Simulation summary

crystal	symmetry	case	method	cell volume per atom [Å³/atom]	observed
CoMoNi$_{2}$Si$_{4}$W	C2, monoclinic	external pressure of 16 GPa	DFT-PBEsol	13	-
AlGa$_{3}$In$_{4}$Sb$_{8}$	P$\bar{4}$m2, tetragonal	-	PET-OMat-S (machine-learned potential)	33	-
Sc4PdPt2Ga	R-3m	-0.75% uniaxial strain along [0001]	SevenNet-0 (machine-learned potential)	18	-
STeZn$_{2}$	I$\bar{4}$2d, tetragonal	-	r2SCAN50	24	-
Nb$_{4}$W	I4/m, tetragonal	-	GAM	18	-
AgIn$_{2}$LiSe$_{4}$	I$\bar{4}$, tetragonal	biaxial ε$_{∥}$ = +1%, (100) plane	DFT (r2SCAN)	27	-
Fe$_{12}$GaGe$_{3}$	Imm2, orthorhombic	FM ordering	DFT-PBEsol	11	-
Mg$_{2}$S$_{4}$Sn	Cmc2$_{1}$, orthorhombic	-	MACE-MPA-0 (machine-learned potential)	21	-
Al1 Ga1 In2 Zr4	Cmmm, No. 65	-1% biaxial strain in the (001) plane	hybrid DFT (HSE06)	20	-
NbTe$_{4}$	P4/mcc, tetragonal	under uniaxial strain of +1.5% in the [001] direction	DFT (r2SCAN)	30	unstrained NbTe4 (P4/mcc): volume = 28.88 Å³/atom (diffraction)
BrIKRb	P4/mmm, tetragonal	biaxial ε$_{∥}$ = -1.6%, (110) plane	PET-OMat-S+D3(BJ) (machine-learned potential)	41	-
BaCu$_{2}$P$_{2}$	I4/mmm, tetragonal	biaxial ε$_{∥}$ = +2.4%, (100) plane	DFT-PBEsol	19	-
C$_{10}$H$_{6}$N$_{2}$O$_{4}$	P$\bar{1}$, triclinic	-	optPBE-vdW	10	volume = 10.78 Å³/atom (diffraction)
FeNi$_{3}$Ti$_{4}$	P4/mmm, tetragonal	-	EAM (force field)	14	-
AsGa$_{3}$In$_{3}$NP$_{4}$	P1, triclinic	biaxial ε$_{∥}$ = -0.75%, (010) plane	hybrid DFT (HSE06)	21	-
Cd$_{4}$MgSe$_{2}$Te$_{3}$	R3m, rhombohedral	-	MACE-MPA-0 (machine-learned potential)	34	-
AlGeO$_{6}$Ta	P4$_{2}$nm, tetragonal	-	hybrid DFT (HSE06)	10	-
C$_{4}$H$_{10}$Cl$_{2}$N$_{10}$Zn	C2/c, monoclinic	-	r2SCAN+D3(BJ)	11	volume = 11.06 Å³/atom (120 K, diffraction)
Al$_{2}$Hf$_{6}$O	P$\bar{3}$m1, trigonal	-	vdW-DF3-opt1	18	-
C$_{4}$H$_{8}$N$_{2}$O$_{4}$	C2/m, monoclinic	external pressure of 6 GPa	HSE06+D3	8	C4H8N2O4 (C2/m) at ambient pressure: volume = 9.35 Å³/atom (diffraction)
SSe$_{3}$Sn$_{2}$	C2/m, monoclinic	C2/m chemical order, 46% hetero-pairs	rVV10	32	-
GeLu	Cmcm, orthorhombic	-	HISS	21	-
In$_{5}$Ni$_{2}$Zr	I4/mmm, tetragonal	biaxial ε$_{∥}$ = +0.5%, (001) plane	DFT (r2SCAN)	19	-
Co$_{6}$CuRh$_{3}$Ru$_{4}$	Pm, monoclinic	-	SevenNet-l3i5 (machine-learned potential)	13	-